Calculated properties

DFT (r2SCAN) predicts that tetragonal Zr₄Cu₃ [I4/mmm, tetragonal] has a formation energy per atom of -0.11 eV/atom.
DFT (r2SCAN) gives tetragonal MgCd₄S₅ [I-4, tetragonal] a formation energy per atom of -0.97 eV/atom.
As measured, NiGa (Pm-3m) has a formation enthalpy of -89.81 kJ/mol, or -0.4654 eV/atom (powder, 298 K, direct synthesis calorimetry). DFT (r2SCAN) predicts that B2 NiGa [Pm-3m, cubic] has a formation energy per atom of -0.35 eV/atom.
DFT (r2SCAN) gives orthorhombic Er₂Pd₃Al₉ [Cmcm, orthorhombic] a formation energy per atom of -0.72 eV/atom.
DFT (r2SCAN) gives orthorhombic Lu₂ZrO₅ [Cmcm, orthorhombic] a formation energy per atom of -3.78 eV/atom.
In the lab, ZnO (P63mc) shows a formation enthalpy of -348 kJ/mol (298 K). hybrid DFT (HSE06) gives zincblende zinc oxide a formation energy per atom of -1.53 eV/atom.
r2SCAN+rVV10 gives Lu3BiSe2 [P-3m1] a formation energy per atom of -1.49 eV/atom.
DFT (r2SCAN) gives Ac2Au2Pb [P4/mbm] a formation energy per atom of -0.89 eV/atom.
DFT (r2SCAN) gives SrNd2Al2O7 [I4/mmm] a formation energy per atom of -3.51 eV/atom.
r2SCAN+rVV10 gives cubic Y₂Pt₂O₇ [Fd-3m, cubic] a formation energy per atom of -2.30 eV/atom.
r2SCAN+rVV10 gives monoclinic MgTeO₄ [P2₁/c, monoclinic] a formation energy per atom of -1.84 eV/atom.
DFT (r2SCAN) predicts that cubic PaRu₂Al [Fm-3m, cubic] has a formation energy per atom of -0.59 eV/atom.
DFT (r2SCAN) gives antiperovskite Co₃ZnN a formation energy per atom of -0.05 eV/atom.
DFT (r2SCAN) gives V12CuGe3 [Pmmm] a formation energy per atom of -0.27 eV/atom.
DFT (r2SCAN) gives hexagonal Sc₃Ir₂In₃ [P-62m, hexagonal] a formation energy per atom of -0.75 eV/atom.
hybrid DFT (HSE06) gives orthorhombic CaVO3 [Pnma] a formation energy per atom of -2.90 eV/atom.
r2SCAN+rVV10 predicts that triclinic KSbSe₂ [P-1, triclinic] has a formation energy per atom of -0.81 eV/atom.
hybrid DFT (HSE06) predicts that cubic Ba₂HfTiO₆ [Fm-3m, cubic] has a formation energy per atom of -3.34 eV/atom.
DFT (r2SCAN) gives Hf11N12 [P-1] a formation energy per atom of -1.91 eV/atom.
r2SCAN+rVV10 predicts that orthorhombic magnesium indium oxide [Imma, orthorhombic] has a formation energy per atom of -2.20 eV/atom.
r2SCAN+rVV10 gives Mg2CdSe3 [C2/c] a formation energy per atom of -1.19 eV/atom.
hybrid DFT (HSE06) gives BaTa2V2O11 [R-3m] a formation energy per atom of -2.86 eV/atom.
DFT (r2SCAN) predicts that tetragonal CaTe₃ [P-42₁m, tetragonal] has a formation energy per atom of -0.77 eV/atom.
DFT (r2SCAN) predicts that tetragonal Ca₁₆Al₂₄Cr₃SbO₆₄ [I-4, tetragonal] has a formation energy per atom of -3.08 eV/atom.